1. hexagonal delafossite CuScO2, Na-on-Cu substitution (NaCu), 1 of 8 replaced: DD-r2SCANH calculated widest gap near the Fermi level 3.921 eV, calculated gap between filled and empty levels 3.921 eV; vs observed: undoped CuScO2 (3-layer polytype, R-3m): optical gap 3.88 eV (powder, UV-vis absorption spectra)
2. CdMg2S2Se [Cmc2_1], Sb-on-Mg substitution (SbMg), 1 of 12 replaced: r2SCANh calculated widest gap near the Fermi level 1.397 eV, calculated gap between filled and empty levels 1.397 eV, net spin moment of the cell 1 μB, largest spin moment on one atom 0.498 μB
3. lanthanum fluorosulfide (LaSF) [P4/nmm], P-on-S substitution (PS), 1 of 8 replaced: PBEsol0 calculated widest gap near the Fermi level 1.715 eV, calculated gap between filled and empty levels 1.715 eV, net spin moment of the cell 1 μB, largest spin moment on one atom 0.622 μB; vs observed: undoped LaSF (tetragonal, PbFCl type, P4/nmm): optical gap 3.0 eV (diffuse reflectance)
4. Rb2K2RhO4 [C2/m], Pt substituting for Rh, 1 in 4: hybrid DFT (HSE06) (remark: doubtful) calculated widest gap near the Fermi level 1.208 eV
5. Cd3Hg3S4Se2 [P3m1], I substituting for Se (next to 4 Cd), 1 in 6: hybrid DFT (HSE06) calculated widest gap near the Fermi level 0.447 eV, calculated gap between filled and empty levels 0.000 eV
6. Ag2SiTe3 [Cm]: HISS calculated widest gap near the Fermi level 1.722 eV, calculated gap between filled and empty levels 1.722 eV
7. Zn3Mo2O9 [P21/m], Hf substituting for Mo (site 2 of 2), 1 in 4: DFT (r2SCAN) (remark: doubtful) calculated widest gap near the Fermi level 2.854 eV
8. ZnHgCd2S4 [Pmm2], neutral Cd vacancy (VCd), 32-site supercell: hybrid DFT (HSE06) calculated widest gap near the Fermi level 1.812 eV, calculated gap between filled and empty levels 0.000 eV